DFT results

Compound & Space group & Case & Method & Remark & Result & lab value \\
\hline
graphite (C) & P63/mmc & - & GFN1-xTB (tight binding) & without LO-TO splitting & highest optical phonon frequency at Γ 1505 cm⁻¹ & highest zone-centre phonon 1338 cm⁻¹ (polycrystal, UV Raman) \\
Mo7Ta & C2/m & external pressure of 16 GPa & TPSS & - & mean density of states in a window of roughly ±0.2 eV centred on E_F 0.529 states/eV per atom & - \\
boron nitride & - & freestanding sheet & PW91 & - & lowest optical-branch frequency at the BZ center (negative for an imaginary mode) 809.3 cm⁻¹ & - \\
cubic cobalt diselenide & - & - & PET-MAD-S 1.6 (machine-learned potential) & - & cell volume per atom 16 Å³ per atom & volume 16.76 Å³/atom (diffraction) \\
Heusler MnCo2Si & Fm-3m & on the lattice of MnCo2Ge & PBE & - & mean density of states in a window of roughly ±0.2 eV centred on E_F 0.328 states/eV per atom; average band velocity magnitude at E_F 4.925 10⁵ m/s; spin polarization near the Fermi level 99.08 %; highest spin magnetic moment among all atomic sites 3.040 Bohr magnetons & unstrained MnCo2Si (Heusler, Fm-3m): ordered moment 3.57 μB (for Mn) \\
PdCoSi2 & P2_1 & +0.5% equibiaxial strain in (001) & MACE-MPA-0 (machine-learned potential) & - & strain energy per atom 0.335 meV atom⁻¹; average in-plane stress (σ_xx + σ_yy)/2 (tensile > 0) 0.863 GPa & - \\
ZnPb2SSe2 & I-4m2 & - & PBE & - & lowest optical-branch frequency at the BZ center (negative for an imaginary mode) -36.50 cm⁻¹ & - \\
Ni3PtCo3Fe & P-4m2 & - & PBEsol & - & magnetic moment per atom 1.2 Bohr magnetons per atom & - \\
Li8SiGeO8 & Amm2 & -1.6% strain applied along the [010] axis & GLLB-SC & - & effective mass of electrons 0.72 m₀ & - \\
InSc2N3 & P-3m1 & - & PBEsol & without LO-TO splitting & highest optical phonon frequency at Γ 615 cm⁻¹ & - \\
zinc telluride & - & - & SCAN & - & cell volume per atom 28 Å³ per atom & volume 28.22 Å³/atom (diffraction) \\
indium monoselenide & - & freestanding sheet & WC & - & electron affinity χ 4.3 eV & - \\
AlInN2 & P3m1 & -1.5% equibiaxial strain in (0001) & GW (G0W0@PBE) & - & calculated E_g (direct) 1.963 eV & Al0.5In0.5N (alloy, wurtzite, P63mc): optical gap 2.56 eV (film, sputtered on sapphire, degenerate n-type 10^20-10^21 cm-3, Burstein-Moss shifted) \\
bismuth telluride & - & freestanding sheet & PBEsol & - & effective mass of electrons 0.09 m₀ & - \\
CuNi2Ru & R3m & - & MACE-MPA-0 (machine-learned potential) & without LO-TO splitting & highest optical phonon frequency at Γ 253 cm⁻¹ & - \\
Ga4Al2P5As & Pmm2 & - & PET-MAD-S 1.6 (machine-learned potential) & - & K_0 76 GPa & - \\
Hf2ZrTi2N5 & R-3m & +0.75% uniaxial strain along [0001] & MACE-MPA-0 (machine-learned potential) & - & strain energy per atom 0.584 meV atom⁻¹; stress along the uniaxial loading direction (positive for tension) 2.260 GPa & - \\
Zr2CaSrO6 & Imm2 & external pressure of 10 GPa & PBE0@PBE & - & calculated VBM–CBM gap 6.5 eV & - \\
MoS2 & - & sheet, +2.4% biaxial strain in its plane & PBEsol & - & effective mass of electrons 0.39 m₀ & - \\
W2S3Te & Pmc2_1 & -3.6% strain applied along the [100] axis & LDA & - & hole effective mass m_h* harmonically averaged over directions 1.261 m₀ & - \\
ScGe2TaO6 & Fm-3m & - & LDA & - & formation energy per atom -2.3 eV per atom & - \\
BiSe & Fm-3m & - & PBE+D3(BJ) & - & mass density 8.515 g cm⁻³; mean distance to the closest neighbouring atom 3.039 angstrom; unit-cell edge length a 6.079 angstrom; minimum pair distance r_min around Bi sites 3.039 angstrom & a = 5.99 Å (halite, 298 K); BiSe (P-3m1): density 7.98 g/cm³ \\
PtCoFe6 & P4/mmm & +1% equibiaxial strain in (001) & PBEsol & - & relative change in the (001) interplanar spacing -1.329 % & - \\
molybdenum & - & - & RPBE & - & cell volume per atom 16 Å³ per atom & volume 15.59 Å³/atom (diffraction) \\
ZnScInO4 & R3m & +1.5% strain applied along the [1-100] axis & MACE-MPA-0+D3(BJ) (machine-learned potential) & - & strain energy per atom 1.191 meV atom⁻¹; stress along the uniaxial loading direction (positive for tension) 2.006 GPa & - \\
NbTaLi2O6 & R-3 & - & rSCAN & - & calculated VBM–CBM gap 3.3 eV & - \\
tantalum disulfide & - & freestanding sheet, biaxially strained in plane by +1.5% & WC & - & mean density of states in a window of roughly ±0.2 eV centred on E_F 0.763 states/eV per atom; strain energy per atom 6.681 meV atom⁻¹; avg. in-plane σ_2D (tension > 0) 2.327 N/m & - \\
YInCs2Br6 & Fm-3m & - & MACE-MPA-0 (machine-learned potential) & without LO-TO splitting & highest optical phonon frequency at Γ 167 cm⁻¹ & - \\
Bi2GaIn & P-4m2 & cell parameters taken from InGaSb2 & PBEsol & doubtful & mean density of states in a window of roughly ±0.2 eV centred on E_F 0.077 states/eV per atom & - \\
ZnMg3S4 & Pm-3m & cell parameters taken from Mg3ZnSe4 & LDA & doubtful & mean density of states in a window of roughly ±0.2 eV centred on E_F 0.026 states/eV per atom & - \\
LuSiGeTaO8 & I-4m2 & - & LDA & - & effective mass of electrons 1.44 m₀ & - \\
InAl3N4 & Cm & - & r²SCAN & - & cell volume per atom 12 Å³ per atom & - \\